Calculated properties

Task: estimate the revPBE result for ordered Ta0.5Nb0.5N in Imm2.
Answer: atomic volume 11 Å^3/atom

Q: What does r2SCAN give for NiZnSn2 in P-3m1 (-3% biaxial strain in the (0001) plane, other dimensions held)?
A: The density of states at the Fermi level is 0.356 states/eV per atom, the mean carrier speed at the Fermi energy is 9.505 10⁵ m/s and the mean in-plane stress σ_∥ (positive = tensile) is -7.421 GPa.

Q: What does PBE give for AlB2 (aluminium diboride) in P6/mmm?
A: The atomic volume is 9 Å^3/atom.

Task: estimate the PBEsol result for TiTa5C3Si3 in Cm.
Answer: electronic DOS in a window of about ±0.4 eV centered on the Fermi energy 0.426 states/eV per atom

Task: estimate the PBEsol result for rock-salt chromium(III) nitride (remark: not the ground state).
Answer: magnetization M 1.2 μB/atom

Experimentally, Ge0.25Si0.75 (diamond-type random alloy, Fd-3m) has a highest zone-centre phonon of 502 cm⁻¹ (film, 300 K, Raman scattering).
Q: What does LDA give for ordered Ge0.25Si0.75 in Pmc21 (+6.75% shear, axes [001] and [100]) (remark: without LO-TO splitting)?
A: The top zone-centre optical mode is 498 cm-1.

Q: What does PBE+U give for VHgNa4O5 in Cmcm?
A: The cell length a is 9.864 Å, the cell parameter along the b axis is 5.805 Å and the c is 11.09 Å.

Q: What does PET-OMat-S (machine-learned potential) give for ordered Ge0.125Si0.875 in Pm (same cell size and shape as SnSi7)?
A: The shear modulus (VRH average) is 57.02 GPa, the VRH Young's modulus is 133.7 GPa, the Poisson's ratio (Voigt–Reuss–Hill average) is 0.172, the longitudinal sound speed in the polycrystalline material is 7.538 km s⁻¹, the polycrystalline transverse sound velocity is 4.745 km s⁻¹ and the Θ_D (elastic) is 554.4 K.

Q: What does HSE06 give for VZrSe4 in Pc?
A: The magnetization M is 0.2 μB/atom.

Task: estimate the HSE03 result for Rb4MoS4 in P-43m.
Answer: calculated VBM–CBM gap 1.3 eV

Q: What does WC give for HgY in Pm-3m?
A: The electronic DOS in a window of about ±0.2 eV centered on the Fermi energy is 1.046 states/eV per atom and the mean carrier speed at the Fermi energy is 3.598 10⁵ m/s.

Task: estimate the PBEsol result for PbCdSe2 in R-3m (same cell size and shape as MgPbSe2).
Answer: calculated VBM–CBM gap 0.2 eV

Task: estimate the PBEsol result for B2 ZrRu in Pm-3m (remark: without LO-TO splitting).
Answer: top zone-centre optical mode 192 cm-1

Q: What does PBEsol give for Li2TaNbO6 in R-3 (-1% uniaxial strain along [11-20])?
A: The atomic volume is 11 Å^3/atom.

Task: estimate the r2SCAN result for TiSiO4 (titanium orthosilicate) in P-3m1 (external pressure of 8 GPa).
Answer: calculated VBM–CBM gap 3.8 eV

Q: What does PBE give for Zn2CdS2Se in P3m1 (under biaxial strain of -1.2% in the (0001) plane)?
A: The calculated minimum direct band gap is 0.701 eV.

As measured, unstrained ZnS (hexagonal (C6v)) has an electron mass of 0.28 m_e (single crystal).
Task: estimate the PBEsol result for 10H-ZnS in P63mc (-1% uniaxial strain along [1-100]).
Answer: effective mass of electrons 0.17 m_0

Task: estimate the GFN1-xTB (tight binding) result for ordered GaP0.4As0.6 in Imm2 (+2% strain along the [010] axis, no transverse cell relaxation).
Answer: ΔE vs. the undeformed cell 3.172 meV per atom and uniaxial stress (tension positive) 2.118 GPa

Q: What does PBEsol give for HfMnLa2O6 in P4/mmm (external pressure of 3 GPa)?
A: The volume change is -1.642 %.

Task: estimate the optB86b-vdW result for ordered W0.25Mo0.75S2 in Pmm2.
Answer: hole conductivity effective mass (directional harmonic mean) 0.763 m_0

Q: What does PBE give for HfZr2TiO8 in Amm2 (at 8 GPa)?
A: The cell length a is 3.528 Å, the cell parameter along the b axis is 7.043 Å, the c is 10.30 Å, the theoretical density is 6.967 g cm⁻³, the average nearest-neighbor distance is 2.008 Å and the shortest Zr–neighbor distance in the first coordination shell is 2.018 Å.

Q: What does HSE06@PBE give for Sn2SrCaO6 in P4/mmm?
A: The calculated VBM–CBM gap is 3.3 eV.

Q: What does PET-OMAD-S (machine-learned potential) give for Ga4Al3P7 in R3m (R3m order with 43% unlike pairs)?
A: The E_f is -0.5 eV per atom.

Task: estimate the PBE+SOC result for ordered W0.5Mo0.5N in Pmm2 (remark: doubtful: it includes the strain energy of another functional's geometry).
Answer: E_f -0.2 eV per atom

Q: What does PBE give for Ru2NbTi in P4/mmm (+2.4% shear, axes [110] and [001])?
A: The electronic DOS in a window of about ±0.2 eV centered on the Fermi energy is 0.807 states/eV per atom, the mean carrier speed at the Fermi energy is 3.244 10⁵ m/s, the ΔE vs. the undeformed cell is 2.312 meV per atom and the shear stress τ is 2.048 GPa.

Task: estimate the vdW-DF-cx result for Ni3Pt3GeSi5 in Pm (+2.4% shear, axes [010] and [001]) (remark: doubtful).
Answer: electronic DOS in a window of about ±0.4 eV centered on the Fermi energy 0.267 states/eV per atom

Q: What does MACE-MPA-0 (machine-learned potential) give for KScO2 in R-3m (-1.6% biaxial strain in the (0001) plane)?
A: The frequency of the lowest Γ-point optical mode (negative values denote imaginary frequencies) is 115.7 cm-1.

Q: What does PBEsol give for AuSb2 (gold diantimonide) in Fm-3m (same cell size and shape as AuGa2)?
A: The electronic DOS in a window of about ±0.2 eV centered on the Fermi energy is 0.436 states/eV per atom, the c11 is 316.6 GPa, the c12 is 314.2 GPa and the c44 is -19.39 GPa.

Task: estimate the LAK result for ZrPbCa2O6 in Fm-3m.
Answer: hole conductivity effective mass (directional harmonic mean) 1.354 m_0

Task: estimate the LAK result for VHfO4 in R-3m (remark: doubtful: it includes the strain energy of another functional's geometry).
Answer: E_f -3.1 eV per atom

Q: What does rev-vdW-DF2 give for Ge2Si3C3Sn2 in P3m1 (under biaxial strain of +0.5% in the (0001) plane)?
A: The atomic volume is 17 Å^3/atom.

Q: What does r2SCAN give for delta-hafnium(III) nitride (ε_biax = +3% in the (001) plane, all other strains zero)?
A: The average nearest-neighbor distance is 2.256 Å, the shortest Hf–neighbor distance in the first coordination shell is 2.256 Å and the maximum first-shell bond length around hafnium is 2.323 Å.